Computed values

crystal & space group & system & experiment & method & result \\
\hline
elemental silicon & C2/m & +4.5% biaxial strain in the (001) plane & unstrained Si (phase not stated): smallest direct gap = 3.4 eV (4.2 K, at the Γ point) & MGGAC & computed smallest direct gap 0.558 eV \\
CaGeO3 & R-3 & - & - & HSE & computed smallest direct gap 6.203 eV \\
MgAs₂O₆ & C2/m & - & - & HSE & computed smallest direct gap 4.854 eV; hole mass (harmonic mean over directions) 2.591 m_e; shear modulus (Hill average) 37.80 GPa; Young's modulus (Hill average) 91.48 GPa; Poisson's ratio (Hill average) 0.210; longitudinal speed of sound in a polycrystal 5.094 km/s \\
rock-salt sodium bromide & Fm-3m & - & band gap = 7.1 eV & HSEsol & computed smallest direct gap 5.299 eV \\
AlN & Fm-3m & -3.6% biaxial strain in the (001) plane & AlN (F-43m): smallest direct gap = 5.93 eV (film, spectroscopic ellipsometry) & r²SCAN+D3(BJ)-ATM & computed smallest direct gap 6.929 eV \\
In₅GaP₅As & P3m1 & -2% biaxial strain in the (11-20) plane & - & HSE & computed smallest direct gap 0.914 eV \\
Zr₂SnS₃Se₃ & P3m1 & - & - & DD-RSH-CAM+SOC & computed smallest direct gap 1.551 eV \\
SrGaAs & P3m1 & on the lattice of SrGaSb & - & HSE & computed smallest direct gap 1.095 eV \\
TaRuBi & F-43m & - & - & HSE & computed smallest direct gap 1.538 eV \\
BaPb₂O₃ & Imma & - & - & HSE & computed smallest direct gap 2.229 eV \\
GePtS2Se2 & Imm2 & - & - & evGW@r²SCAN & computed smallest direct gap 1.282 eV \\
ScGa₂AlN₄ & Cmmm & +3% biaxial strain in the (010) plane & - & LDA & computed smallest direct gap 0.219 eV \\
ZnCdGa₄O₈ & C2/m & - & - & B3LYP & computed smallest direct gap 3.054 eV \\
Zn3SbI3 & Pm & - & - & HSE & computed smallest direct gap 1.880 eV \\
titanium(IV) oxide(B) & C2/m & - & TiO2 (anatase, I41/amd): smallest direct gap = 3.5 eV & SCAN0 & computed smallest direct gap 5.669 eV \\
MgZnGe2As4 & I-4 & - & - & HISS & computed smallest direct gap 1.610 eV; hole mass (harmonic mean over directions) 0.191 m_e \\